AsGaY2N4 [#6] by DFT-PBEsol -> ⟨d_NN⟩ (Y site, 4-fold coordination) 2.260 Å
Al4PAs3 [Cm], -2.25% biaxial strain in the (001) plane by DFT-PBEsol -> conduction-band effective mass 0.33 m₀
B82 Ni2In, at 6 GPa by DFT (r2SCAN) -> cell volume per atom 13.2 Å^3/atom; vs expt.: Ni2In (P63/mmc) at ambient pressure: volume = 13.56 Å³/atom (diffraction)
Ag3Cu3N2 [P-4m2] by HSE06+D3(BJ) -> theoretical E_gap 1.37 eV
Cu2Sb [P4/nmm], +0.75% biaxial strain in the (001) plane by WC -> theoretical E_gap 0.00 eV; vs expt.: unstrained Cu2Sb (P4/nmm): band gap = 0 eV (a metal, no gap)
rock-salt AgCl [#225] by DFT-PBEsol (remark: without LO-TO splitting) -> ω_max(Γ) 118 cm^-1; vs expt.: highest zone-centre phonon = 119 cm⁻¹ (25 K, far-infrared reflection)
scandium indium oxide ScInO3 [#161], +0.75% biaxial strain parallel to (10-10) by DFT-PBEsol -> harmonic mean of the directional hole effective masses 1.779 m₀, strain energy E_s 0.935 meV/atom, ⟨σ_∥⟩ (tension positive) 1.884 GPa
scandium bismuth iron oxide ScBiFe2O6 [#146], +4.5% biaxial strain parallel to (0001) by DFT-PBEsol (remark: doubtful: the run may have ended in a false, metastable or unconverged electronic or spin state) -> cell volume per atom 11.9 Å^3/atom
lithium calcium strontium hydride Li2CaSrH6 [#123] by PET-OMat-S (machine-learned potential) -> formation energy -0.51 eV atom⁻¹
Tl2In2IClBr2 [P4mm] by DFT-PBEsol -> theoretical E_gap 1.46 eV
Ta-W-Co compound TaWCo6 [#187], -2.4% biaxial strain parallel to (11-20) by DFT-PBEsol (remark: doubtful) -> ⟨σ_∥⟩ (tension positive) -13.98 GPa
Cu-Ni compound CuNi3 [#221] by DFT (LDA) (remark: doubtful) -> D(E) averaged from about 0.2 eV below to about 0.2 eV above E_F 1.229 states/eV per atom, mean magnitude of the group velocity on the Fermi surface 2.556 10⁵ m/s, spin polarization P close to the Fermi level -45.66 %
sodium potassium tantalum oxide NaKTa2O6 [#146], at 2 GPa by DFT-PBEsol -> length of lattice vector a 5.584 Å, length of lattice vector c 13.70 Å, volumetric mass density 7.002 g/cm^3, mean NN distance 2.114 Å, ⟨d_NN⟩ (K site, 3-fold coordination) 2.691 Å
C54 TiSi2 [Fddd], at 6 GPa by DFT-PBEsol -> lowest zone-center optical phonon frequency (negative if imaginary) 198.1 cm^-1
cadmium zinc selenide Cd3ZnSe4 [#6] by Stillinger-Weber (force field) -> cell volume per atom 26.4 Å^3/atom
CuAu-ordered GaAlN2 [#115], shear strain of +3% between the [110] and [001] directions by WC -> strain energy E_s 4.940 meV/atom, σ_shear 4.785 GPa
GeBiGa3Te7 [#156] by hybrid DFT (HSE06) -> theoretical E_gap 0.00 eV
In2Ga2As3Sb [#8] by SCAN -> theoretical E_gap 0.00 eV
aluminum hafnium zirconium carbide Al4HfZrC5 [#160], +0.75% biaxial strain parallel to (0001) by DFT (r2SCAN) -> cell volume per atom 12.0 Å^3/atom
Zn2SnGeO6 [#146], -0.75% biaxial strain parallel to (0001) by SevenNet-l3i5 (machine-learned potential) -> strain energy E_s 1.415 meV/atom, ⟨σ_∥⟩ (tension positive) -2.806 GPa
magnesium zinc oxide MgZnO2 [#156], uniaxial strain ∥ [0001]: -3% by DFT-PBEsol -> static relative permittivity 7.7
rubidium strontium iodide RbSrI3 [#62] by DFT-PBEsol (remark: doubtful) -> harmonic mean of the directional hole effective masses 0.998 m₀
Au-Cu-Sn compound Au2CuSn3 [#193], +1% biaxial strain parallel to (0001) by DFT-PBEsol -> length of lattice vector a 7.439 Å, length of lattice vector c 5.361 Å, volumetric mass density 10.52 g/cm^3, mean NN distance 2.688 Å, minimum first-shell coordination distance d_min of Cu 2.681 Å, maximum first-shell bond length around copper 2.695 Å
platinum iridium cobalt silicide PtIr2CoSi4 [#6] by SevenNet-0 (machine-learned potential) (remark: without LO-TO splitting) -> ω_max(Γ) 388 cm^-1
Ti-Zn compound Ti3Zn [#25] by DFT-PBEsol -> maximum first-shell bond length around zinc 2.869 Å
yttrium scandium nitride YSc2N3 [#71] by rev-vdW-DF2 -> theoretical E_gap 0.00 eV
fcc Ru by DFT-PBE -> D(E) averaged from about 0.2 eV below to about 0.2 eV above E_F 1.113 states/eV per atom, mean magnitude of the group velocity on the Fermi surface 6.649 10⁵ m/s, VRH shear modulus G 182.4 GPa, E_VRH 456.6 GPa, elastic constant C11 467.5 GPa, elastic constant C12 225.8 GPa; vs expt.: Ru (P63/mmc): shear modulus = 190.9 GPa (single crystal, 295 K), Young's modulus = 411.88 GPa
sodium zinc niobium oxide Na2ZnNbO4 [#187] by SevenNet-l3i5 (machine-learned potential) -> lowest zone-center optical phonon frequency (negative if imaginary) 40.43 cm^-1
lanthanum bismuth oxide LaBi3O8 [#8] by HSE06@PBE -> theoretical E_gap 1.66 eV
tetragonal BiOCl, uniaxially strained by +4.5% along [110], zero transverse strain by MACE-MPA-0+D3(BJ) (machine-learned potential) -> strain energy E_s 19.03 meV/atom, uniaxial stress (tension positive) 6.850 GPa
spinel Si3N4 by DFT-PBEsol -> formation energy -1.18 eV atom⁻¹; vs expt.: formation enthalpy = -776 kJ/mol, or -1.149 eV/atom (powder, oxide melt drop solution calorimetry)
Cs2Pt3S2Se2 [#42], uniaxially strained by +3% along [100], zero transverse strain by DFT-PBEsol -> harmonic mean of the directional hole effective masses 1.026 m₀, strain energy E_s 4.422 meV/atom, uniaxial stress (tension positive) 1.699 GPa